First-principles data

Ba4Ti3O10 (barium titanium oxide) in Fmm2, #42, point defect As_O (site 3 of 4), 1 in 20 by DFT-r2SCAN => unit-cell parameter a 5.872 angstrom, unit-cell parameter b 29.18 angstrom, lattice parameter c 5.898 angstrom, mean distance between the dopant and the closest atom 2.373 angstrom, ΔV/V (per-atom volumes) 6.053 %
CrMn2Ni intermetallic in Fm-3m, #225, (110)-oriented surface, 8.0 Å film by DFT-r2SCAN => magnetic moment 3.15 μB/atom
Fe2Co5Ni3 intermetallic in P3m1, #156, point defect Pt_Co (site 5 of 5), 5% Pt by DFT-r2SCAN => DOS near E_F (about ±0.4 eV) 0.943 states/eV per atom, spin polarisation near the Fermi level -72.27 %, total magnetization of the cell 64.25 Bohr magnetons, maximum local spin moment 2.745 Bohr magnetons
BaCoF6 (barium cobalt fluoride) in R-3m, #166, (11-20)-oriented surface, 3.6 Å film by r2SCAN+SOC => maximum local spin moment 3.453 Bohr magnetons, largest magnitude of the atomic orbital moment μ_L 0.036 Bohr magnetons
PtV2Se6 (platinum vanadium selenide) in C2/m, #12, 2D form, 1 layer by HSE06+D3(BJ) (remark: doubtful: it includes the strain energy of another functional's geometry) => formation energy from the elements -0.51 eV per atom
RuSn5Pb3 intermetallic in P-62m, #189 by MACE-MPA-0 (machine-learned potential) => formation energy from the elements 0.02 eV per atom
Hf4GePN2(11-20) surface in P-6m2, #187, 8.2 Å film by DFT-r2SCAN => vacuum work function 3.55 eV
η-TiNi3(0001) surface, 18.5 Å film by DFT-PBEsol => vacuum work function 5.11 eV
Ta2Nb2CN3 in P-3m1, O substituting for N (next to 6 Ta), 16.7% O by DFT-r2SCAN => DOS near E_F (about ±0.4 eV) 0.374 states/eV per atom
FeSi-type RuSi in P213 by B3PW91 => computed largest gap near E_F 1.300 eV, computed energy of the lowest unoccupied state relative to the highest occupied state 1.300 eV; vs observed: band gap = 0.26 eV (electrical transport)
TaNb2Al intermetallic in P4/mmm, #123, (110)-oriented surface, 11.9 Å film by DFT-HSE06 => vacuum work function 4.80 eV
ZrWTa2C4 in P-1 by DFT-HSE06 => cell volume per atom 11.2 Å³/atom
Sn2SiSe2S2 in Cm, #8 by DFT-PBEsol (remark: doubtful: the cell and its end members may not have kept one structure) => mixing enthalpy with respect to Cm Sn2SiSe4 and Cm Sn2SiS4 -10.83 meV atom⁻¹
Sc6RhAs2 in P31m, Ti substituting for Sc (12-fold site), 1 in 18 by PET-OMAD-S (machine-learned potential) => ΔE_sub 0.27 eV
MgIrGe (magnesium iridium germanide) in P4/nmm, #129, (100)-oriented surface, 10.2 Å film by TM => DOS near E_F (about ±0.2 eV) 0.418 states/eV per atom
Hf4TaSb4 (hafnium tantalum antimonide) in I4/m, #87 by MS1 => DOS near E_F (about ±0.4 eV) 0.734 states/eV per atom
HfTiNbSi6 (hafnium titanium niobium silicide) in Cm, #8, point defect V_Si[0] (next to 4 Hf, 1 Nb and 4 Si), 36-atom cell, from the pure elements by DFT-r2SCAN => formation energy E_f 2.05 eV
Zr2N2O in I4/mmm, #139 by DFT-HSE06 => computed minimum direct energy gap 3.064 eV
FeIr2Pd intermetallic in R3m, #160, (11-20)-oriented surface, 5.4 Å film by MACE-MPA-0 (machine-learned potential) => γ_surf 2.41 J/m²
beta-GaS in P6_3/mmc, #194, point defect Pd_Ga, 1 in 16 by r2SCAN+D3(BJ) => computed largest gap near E_F 0.951 eV, computed energy of the lowest unoccupied state relative to the highest occupied state 0.000 eV; vs observed: undoped GaS (beta polytype, hexagonal, P63/mmc): band gap = 2.59 eV (77 K)
Li3TaO4 (lithium tantalum oxide) in I-43m, #217, point defect V_Li[0], 32-atom cell by DFT-PBEsol => total magnetization of the cell 0.989 Bohr magnetons, maximum local spin moment 0.107 Bohr magnetons
V2Mo7 in P-3m1, neutral N interstitial, 36-atom cell, Mo-rich by DFT-r2SCAN (remark: doubtful) => formation energy E_f -0.40 eV
ScPt2Zn intermetallic in P4/mmm, #123, (110)-oriented surface, 4.7 Å film by DFT-HSE06 => computed electronic band gap 0.00 eV
LaRh6Ge4 (lanthanum rhodium germanide) in P-6m2, #187, point defect Si_Ge (9-fold site), 8.33% Si by PBEsol+SOC => DOS near E_F (about ±0.4 eV) 0.412 states/eV per atom
VW2Si6 (vanadium tungsten silicide) in Immm, #71, (010)-oriented surface, 7.8 Å film by r2SCAN+rVV10 => vacuum work function 4.53 eV
Ti3Mo2Cu intermetallic in P4/mmm, #123, point defect Cu_Mo[0], 24-atom cell, from the pure elements by MS0 (remark: doubtful: it includes the strain energy of another functional's geometry) => formation energy E_f -0.31 eV
TiB in Pnma, Ga substituting for B, 12.5% Ga by r2SCAN+rVV10 => DOS near E_F (about ±0.4 eV) 0.475 states/eV per atom
SrCaMg2Hg4Al4 in C2/m, #12 by MS0 => DOS near E_F (about ±0.4 eV) 0.367 states/eV per atom
HfSn2S4Se2 in C2/m, sheet, 1 layer by optB86b-vdW => ionization potential (IP) 6.11 eV
wolframite-type InVO4 in P2/c, Te substituting for V, 1 in 4 by DFT-HSE06 => computed energy of the lowest unoccupied state relative to the highest occupied state 2.104 eV, total magnetization of the cell 1 Bohr magnetons, maximum local spin moment 0.820 Bohr magnetons
Ca2Pd4SnSi3 (calcium palladium tin silicide) in P-4m2, #115, point defect Ga_Si (5-fold site), 1 in 12 by PET-OMAD-S (machine-learned potential) => ΔE_sub 0.28 eV
Pd2AgZn intermetallic in P4/mmm, #123, point defect V_Ag[0], 32-atom cell, from the pure elements by r2SCAN+D3(BJ) => formation energy E_f 1.65 eV